3R-WS2, nanosheet, 1 layer; optB88-vdW; CBM depth below vacuum 4.1 eV
(111)-oriented cubic Ca2Si surface, 8.3 Å film; HSE06@PBE; CBM depth below vacuum 1.7 eV
(001)-oriented pyrite-type CdS2 surface, 6.3 Å film; HSE06@PBE; CBM depth below vacuum 3.5 eV
In4Ga4Se5S3, nanosheet; HSE03; CBM depth below vacuum 4.2 eV
(010)-oriented monoclinic InSb3Se2Te4 surface (#8), 4.2 Å film; GGA-PBE; CBM depth below vacuum 3.7 eV
hexagonal-diamond Ge (P63/mmc), (10-10) surface, 13.9 Å film, hydrogen-capped; GGA-PBEsol; CBM depth below vacuum 3.8 eV
orthorhombic WMoSSe3 (#31), nanosheet, 4 layers; HSE06@PBE (remark: doubtful); CBM depth below vacuum 3.3 eV
(11-20)-oriented rhombohedral PbZnS2 surface (#160), 3.9 Å film; HSE06@PBE; CBM depth below vacuum 3.0 eV
(10-10)-oriented wurtzite SnC surface, 15.4 Å film, hydrogen-capped; GGA-PBEsol; CBM depth below vacuum 2.9 eV
Si3N4, (0001)-cut slab, about 7 Å thick, with P for the outermost N; revPBE+D3(BJ); CBM depth below vacuum 4.2 eV
(110)-oriented zinc-blende GaN surface (#216), 4.8 Å film; r²SCAN; CBM depth below vacuum 4.1 eV; vs observed: GaN (P63mc): electron affinity = 4.1 eV
(0001)-oriented h-BN-type MgO surface, 6.3 Å film; GGA-PBEsol; CBM depth below vacuum 2.4 eV; vs observed: MgO (Fm-3m): electron affinity = 1 eV
rhombohedral Ga2TeSe (#160), nanosheet, 1 layer; LDA (remark: doubtful); CBM depth below vacuum 4.1 eV
ZnGeAs2, (110) film, about 8 Å thick, with P for the outermost As; GGA-PBEsol; CBM depth below vacuum 4.6 eV
Zn4S3Se (P3m1), (11-20) surface, 5.7 Å film; GGA-PBEsol; CBM depth below vacuum 3.5 eV
alpha-SnSe (#62), nanosheet, 2 layers; LDA; CBM depth below vacuum 3.9 eV; vs observed: SnSe (orthorhombic (GeS-type, Pnma)): electron affinity = 4.03 eV ((100) face, photoemission plus optical absorption)